{"compound": "Hf9Se2S16", "space_group": "R3m", "system": "dopants far apart", "method": "DD-r2SCANH", "computed widest gap near the Fermi level [eV]": 2.148, "computed gap between filled and empty levels [eV]": 2.148}
{"compound": "trirutile NiTa2O6", "system": "Cr on the Ni site, 1 of 4 replaced", "method": "HISS", "remark": "doubtful: the moment doesn't fit the electron count, so bands are partly filled on this k-mesh", "computed widest gap near the Fermi level [eV]": 3.910, "computed gap between filled and empty levels [eV]": 0.000, "net spin moment of the cell [μB]": 9, "largest spin moment on one atom [μB]": 2.831}
{"compound": "Na3MoO3F3", "space_group": "R3", "method": "DSH", "computed widest gap near the Fermi level [eV]": 8.512, "computed gap between filled and empty levels [eV]": 8.512}
{"compound": "MgBeZn2Te4", "space_group": "P3m1", "system": "Sb on the Zn site (site 1 of 2), 1 of 8 replaced", "method": "DFT-r2SCAN", "computed widest gap near the Fermi level [eV]": 0.666, "computed gap between filled and empty levels [eV]": 0.000}
{"compound": "MgZn5O6", "space_group": "P-4m2", "system": "Al on the Zn site (site 1 of 3), 1 of 20 replaced", "method": "DFT-HSE06", "computed widest gap near the Fermi level [eV]": 2.352, "computed gap between filled and empty levels [eV]": 0.000}
{"compound": "powellite (CaMoO4)", "system": "Lu on the Mo site, 25% Lu doping", "lab value": "undoped CaMoO4 (tetragonal scheelite, I41/a): band gap = 3.79 eV (powder, UV-vis diffuse reflectance)", "method": "HISS", "remark": "doubtful", "computed widest gap near the Fermi level [eV]": 1.703}
{"compound": "BeZnSeTe", "space_group": "R3m", "method": "MS2", "computed widest gap near the Fermi level [eV]": 1.834, "computed gap between filled and empty levels [eV]": 1.834}
{"compound": "rutile-type ZrO2", "space_group": "P42/mnm", "system": "F on the O site, 25% F doping", "lab value": "undoped ZrO2 (P21/c): band gap = 5.5 eV", "method": "DFT-PBEsol", "computed widest gap near the Fermi level [eV]": 3.030, "computed gap between filled and empty levels [eV]": 0.000}
{"compound": "TaOCl2Br", "space_group": "C2/m", "method": "DD-r2SCANH", "computed widest gap near the Fermi level [eV]": 4.769, "computed gap between filled and empty levels [eV]": 4.769}
{"compound": "ordered InP0.25As0.5Sb0.25", "space_group": "P-4m2", "method": "DFT-HSE06", "computed widest gap near the Fermi level [eV]": 0.351, "computed gap between filled and empty levels [eV]": 0.351}
{"compound": "Ba3SrTa2O9", "space_group": "P-3m1", "system": "Al on the Ta site, 1 of 4 replaced", "method": "HISS", "remark": "doubtful", "computed widest gap near the Fermi level [eV]": 2.636}
{"compound": "Sr3Sc4O9", "space_group": "R3", "method": "DFT-r2SCAN", "computed widest gap near the Fermi level [eV]": 4.086, "computed gap between filled and empty levels [eV]": 4.086}
{"compound": "NaGeSbO5", "space_group": "C2/c", "method": "r2SCANh", "computed widest gap near the Fermi level [eV]": 3.926, "computed gap between filled and empty levels [eV]": 3.926}
{"compound": "Ga6AlSb7", "space_group": "Cm", "system": "Ge substituting for Ga (site 2 of 6), 1 in 18", "method": "AK13", "computed widest gap near the Fermi level [eV]": 0.273, "computed gap between filled and empty levels [eV]": 0.000}
{"compound": "FeZrBr6", "space_group": "C2/m", "system": "In substituting for Fe, 1 in 4", "method": "r2SCAN0", "computed widest gap near the Fermi level [eV]": 3.104, "computed gap between filled and empty levels [eV]": 0.685, "net spin moment of the cell [μB]": 3, "largest spin moment on one atom [μB]": 3.748}
{"compound": "La2YLu3O9", "space_group": "P3m1", "system": "neutral Lu antisite on the La site (site 2 of 2), supercell of 60 atoms", "method": "DFT-HSE06", "computed widest gap near the Fermi level [eV]": 4.935, "computed gap between filled and empty levels [eV]": 4.935}
{"compound": "Mg3Zn4O7", "space_group": "Imm2", "system": "Ca on the Mg site (site 2 of 2), 1 of 6 replaced", "method": "r2SCAN+SOC", "computed widest gap near the Fermi level [eV]": 2.168, "computed gap between filled and empty levels [eV]": 2.168}
{"compound": "GaAlS3", "space_group": "Pnma", "system": "neutral Li interstitial, 40-atom cell", "method": "DFT-PBEsol", "computed widest gap near the Fermi level [eV]": 2.752, "computed gap between filled and empty levels [eV]": 0.000}
{"compound": "In4Ga2TeSe5", "space_group": "P3m1", "method": "HSE06+D3(BJ)", "computed widest gap near the Fermi level [eV]": 0.989, "computed gap between filled and empty levels [eV]": 0.989}
{"compound": "ZrGe5N8", "space_group": "I-4", "method": "DFT-PBEsol", "computed widest gap near the Fermi level [eV]": 1.389, "computed gap between filled and empty levels [eV]": 1.389}
{"compound": "TlHfSe2Cl", "space_group": "P21/m", "system": "As on the Se site (3-fold site), 1 of 16 replaced", "method": "DFT-HSE06", "computed widest gap near the Fermi level [eV]": 1.356, "computed gap between filled and empty levels [eV]": 0.000}
{"compound": "baddeleyite-type TiO2", "space_group": "P21/c", "system": "Na on the Ti site, 1 of 8 replaced", "lab value": "undoped TiO2 (phase not stated): band gap = 3.0 eV (bulk)", "method": "DD-RSH-CAM", "remark": "doubtful", "computed widest gap near the Fermi level [eV]": 2.502}
{"compound": "I", "space_group": "Cmcm", "system": "neutral I self-interstitial, supercell of 32 atoms", "lab value": "undoped I2 (orthorhombic): band gap = 1.3 eV (approximate value)", "method": "HSE06+D3(BJ)", "remark": "doubtful: the k-mesh, or the interpolation on it, may be too coarse", "computed widest gap near the Fermi level [eV]": 0.740}
{"compound": "ScIn4GaN6", "space_group": "Cm", "method": "DFT-HSE06", "computed widest gap near the Fermi level [eV]": 1.594, "computed gap between filled and empty levels [eV]": 1.594}
{"compound": "CaF2", "space_group": "Fm-3m", "system": "O substituting for F, 12.5% O", "lab value": "undoped CaF2 (fluorite, Fm-3m): band gap = 12.0 eV", "method": "DFT-HSE06", "remark": "doubtful: the cell's symmetry or starting geometry may have kept it from a lower structure", "computed widest gap near the Fermi level [eV]": 6.556, "computed gap between filled and empty levels [eV]": 0.000}
{"compound": "InGa4Al3N8", "space_group": "Cm", "method": "r2SCANh", "computed widest gap near the Fermi level [eV]": 3.075, "computed gap between filled and empty levels [eV]": 3.075}
{"compound": "beta-MgMoO4", "space_group": "C2/m", "system": "Ru substituting for Mg (site 1 of 2), 1 in 4", "lab value": "MgMoO4 (C2/m): optical gap = 4.97 eV (the energy at which the edge's Urbach tails converge, from 100 to 500 K, by optical absorption, on a single crystal)", "method": "DFT-HSE06", "remark": "doubtful", "computed widest gap near the Fermi level [eV]": 2.492}
{"compound": "ordered Mg0.5Zn0.5Se", "space_group": "P3m1", "system": "neutral Se-site vacancy (site 4 of 6), supercell of 36 atoms", "method": "r2SCAN+rVV10", "computed widest gap near the Fermi level [eV]": 1.703, "computed gap between filled and empty levels [eV]": 1.703}
{"compound": "SrI2", "space_group": "Pbca", "system": "Cl on the I site (3-fold site), 1 of 16 replaced", "method": "DFT-HSE06", "computed widest gap near the Fermi level [eV]": 4.730, "computed gap between filled and empty levels [eV]": 4.730}
{"compound": "langasite-type Sr3Fe3Si2SbO14", "system": "Zn on the Fe site, 1 of 6 replaced", "method": "DFT-HSE06", "remark": "not the ground state", "computed widest gap near the Fermi level [eV]": 2.584, "computed gap between filled and empty levels [eV]": 0.266, "net spin moment of the cell [μB]": 24, "largest spin moment on one atom [μB]": 4.041}
{"compound": "reidite (ZrSiO4)", "space_group": "I41/a", "system": "La on the Zr site, 1 of 4 replaced", "lab value": "undoped ZrSiO4 (amorphous): band gap = 6.0 eV", "method": "r2SCAN+D3(BJ)", "computed widest gap near the Fermi level [eV]": 4.362, "computed gap between filled and empty levels [eV]": 0.000}
{"compound": "LaScGeO5", "space_group": "C2/c", "method": "AM05", "computed widest gap near the Fermi level [eV]": 3.986, "computed gap between filled and empty levels [eV]": 3.986}